First-principles data

## CaNiZnGe2 in I-4m2
r2SCAN results
computed band gap: 0.00 eV

## NbP3O10 in P1
r2SCAN results
average volume per atom: 13.9 Å³/atom

## stannous chlorofluoride (SnClF) in P212121
r2SCAN+rVV10 results
average volume per atom: 21.1 Å³/atom
measured: SnClF (Pnma): volume 22.59 Å³/atom (diffraction)

## Zr5Sn3S in P63/mcm
r2SCAN results
resistivity ρ at 300 K: 47.7 μΩ-cm

## Th3Si4 in Immm
r2SCAN results
formation energy: -0.68 eV per atom

## cubic caesium lithium molybdate
r2SCAN+rVV10 results
formation energy: -2.33 eV per atom

## KSb4O6Br in P6/mmm
r2SCAN+rVV10 results
average volume per atom: 21.8 Å³/atom

## Na2SiAs2 in Ibam
r2SCAN+rVV10 results
formation energy: -0.47 eV per atom

## BaHgO3 in Pm-3m
r2SCAN results
mass density: 8.47 g/cm3
E_compound − E_competing phases: 206 meV atom⁻¹
E_coh: 3.43 eV per atom
density of states at the Fermi energy: 0.19 per eV per atom

## InMo3Se3 in P63/m
r2SCAN results
formation energy: -0.52 eV per atom

## β-scandium oxide hydroxide
r2SCAN results
hydrostatic piezoelectric charge coefficient: 5.0 pC/N
minimum principal piezoelectric strain coefficient for a field along the polar axis: -0.9 pC/N
highest piezoelectric charge constant in shear: 5.0 pC/N
largest squared coupling factor of the thickness-shear mode: 2.6 %

## LiBaSb in P63/mmc
r2SCAN+rVV10 results
magnetization M: 0.00 μB/atom

## YScC in R3m
r2SCAN results
largest atom-resolved magnetic moment: 0.03 Bohr magnetons
saturation magnetic polarisation Js: 0.04 T
magnitude of the spin polarisation of the Fermi-level density of states: 3 %
ferromagnetic stabilization energy relative to the lowest competing magnetic order: 36 meV per magnetic atom

## BeAuF3 in I212121
r2SCAN results
average volume per atom: 13.3 Å³/atom

## metavanadic acid (VO2(OH)) in Cc
r2SCAN+rVV10 results
lowest optical phonon frequency: 68 1/cm
maximum zone-center phonon frequency with LO-TO splitting: 3394 1/cm

## zirconium silicon telluride (ZrSiTe) in P4/nmm
isotropic Eliashberg theory in PBEsol results
isotropic Eliashberg Tc: 0.0 K